DFT results

According to PET-OMAD-S+D3(BJ) (machine-learned potential), HfF2I2 [#65] (at 0.5 GPa) (remark: without LO-TO splitting) has an ω_max(Γ) of 460 cm-1.
According to PET-OMAD-S (machine-learned potential), 3R-CuRhO2 (+3.6% biaxial strain in the (0001) plane) (remark: without LO-TO splitting) has an ω_max(Γ) of 693 cm-1.
According to PET-OMat-S (machine-learned potential), LiBiGe2O6 [#123] (at 6 GPa) (remark: without LO-TO splitting) has an ω_max(Γ) of 864 cm-1.
According to PBEsol, SiSnO4 [#115] (remark: without LO-TO splitting) has an ω_max(Γ) of 782 cm-1.
According to PET-OMAD-S (machine-learned potential), w-boron nitride (+2.25% shear strain between [1-100] and [11-20]) (remark: without LO-TO splitting) has an ω_max(Γ) of 1130 cm-1. When unstrained BN (hexagonal, P63/mmc) is measured, the highest zone-centre phonon is 1370 cm⁻¹ (Lorentz oscillator parameters from literature infrared data).
According to PBE, CuAlSiSe4 [#82] (+3% biaxial strain in the (001) plane) (remark: without LO-TO splitting) has an ω_max(Γ) of 382 cm-1.
At the PET-OMAD-S (machine-learned potential) level, SrSnBi2 [#139] (remark: without LO-TO splitting) shows an ω_max(Γ) of 124 cm-1.
According to PBEsol, zinc-blende SiGe [F-43m] (+1% uniaxial strain along [111]) (remark: without LO-TO splitting) has an ω_max(Γ) of 408 cm-1. As measured, Si0.5Ge0.5 (diamond-type random alloy, Fd-3m) has a highest zone-centre phonon of 490 cm⁻¹ (film, 300 K, Raman scattering).
At the r2SCAN level, Th2PO2I [#99] (remark: without LO-TO splitting) shows an ω_max(Γ) of 490 cm-1.
At the PBEsol level, MgZnSe2 [#156] (-1.6% biaxial strain in the (0001) plane) (remark: without LO-TO splitting) shows an ω_max(Γ) of 298 cm-1.
According to MACE-MPA-0 (machine-learned potential), SiZr2NbO8 [#115] (remark: without LO-TO splitting) has an ω_max(Γ) of 713 cm-1.
According to MACE-MPA-0 (machine-learned potential), SrAl2HfO6 [P-3m1] (remark: without LO-TO splitting) has an ω_max(Γ) of 927 cm-1.
At the MACE-MPA-0 (machine-learned potential) level, IrCuAl [Pmmm] (remark: without LO-TO splitting) shows an ω_max(Γ) of 340 cm-1.
At the PBE level, Tl3AsSe2S [#8] (+0.8% uniaxial strain along [001]) (remark: without LO-TO splitting) shows an ω_max(Γ) of 325 cm-1.
At the PBEsol level, AsNbS4 [#82] (remark: without LO-TO splitting) shows an ω_max(Γ) of 391 cm-1.
According to r2SCAN, wurtzite zinc selenide [#186] (remark: without LO-TO splitting) has an ω_max(Γ) of 214 cm-1. Measurements on ZnSe (zinc blende, F-43m) find a highest zone-centre phonon of 205 cm⁻¹ (powder, 300 K, Raman scattering).
According to rev-vdW-DF2, Pb3ZnSSe3 [R3m] (remark: without LO-TO splitting) has an ω_max(Γ) of 290 cm-1.
According to r2SCAN, heazlewoodite (nickel subsulfide) (+3% biaxial strain in the (0001) plane) (remark: without LO-TO splitting) has an ω_max(Γ) of 326 cm-1. When unstrained Ni3S2 (R32) is measured, the highest zone-centre phonon is 351 cm⁻¹ (Raman).
At the PET-OMat-S (machine-learned potential) level, SrPCl [#107] (remark: without LO-TO splitting) shows an ω_max(Γ) of 342 cm-1.
According to PBE, chalcopyrite silver aluminum selenide (-3% biaxial strain in the (100) plane) (remark: without LO-TO splitting) has an ω_max(Γ) of 355 cm-1.
At the PBEsol level, zinc-blende InP [F-43m] (remark: without LO-TO splitting) shows an ω_max(Γ) of 296 cm-1. Experiment gives it a highest zone-centre phonon of 302 cm⁻¹ (zinc blende, confocal micro-Raman).
According to CHGNet 0.3.0 (machine-learned potential), L10 NiCu [P4/mmm] (remark: without LO-TO splitting) has an ω_max(Γ) of 217 cm-1.
At the LDA level, gamma-molybdenum monocarbide [#187] (-1% uniaxial strain along [0001]) (remark: without LO-TO splitting) shows an ω_max(Γ) of 634 cm-1.
At the MACE-MPA-0 (machine-learned potential) level, Ba2ZrNbO6 [P4/mmm] (remark: without LO-TO splitting) shows an ω_max(Γ) of 586 cm-1.
At the LDA level, PbSnSSe [#123] (+2% uniaxial strain along [110]) (remark: without LO-TO splitting) shows an ω_max(Γ) of 119 cm-1.
At the PET-MAD-S 1.6 (machine-learned potential) level, MgZnO2 [P-3m1] (-2.4% uniaxial strain along [11-20]) (remark: without LO-TO splitting) shows an ω_max(Γ) of 680 cm-1.
At the PBE+D3 level, AlBNAs [#187] (remark: without LO-TO splitting) shows an ω_max(Γ) of 954 cm-1.
According to LAK, CdO [F-43m] (+1.5% biaxial strain in the (001) plane, other dimensions held) (remark: doubtful: the differences between the cells may be largely numerical noise or rounding; without LO-TO splitting) has an ω_max(Γ) of 307 cm-1. Experimentally, unstrained CdO (rocksalt, Fm-3m) has a highest zone-centre phonon of 262 cm⁻¹ (infrared measurements).
At the SevenNet-l3i5 (machine-learned potential) level, La2CH [#166] (remark: without LO-TO splitting) shows an ω_max(Γ) of 486 cm-1.
According to r2SCAN, TiNbRu2 [#225] (remark: without LO-TO splitting) has an ω_max(Γ) of 217 cm-1.
At the PET-OMat-S (machine-learned potential) level, Cd2STe [#156] (+3% biaxial strain in the (0001) plane, other dimensions held) (remark: without LO-TO splitting) shows an ω_max(Γ) of 227 cm-1.
According to PBE, niccolite (nickel arsenide) (-1% biaxial strain in the (10-10) plane) (remark: without LO-TO splitting) has an ω_max(Γ) of 297 cm-1.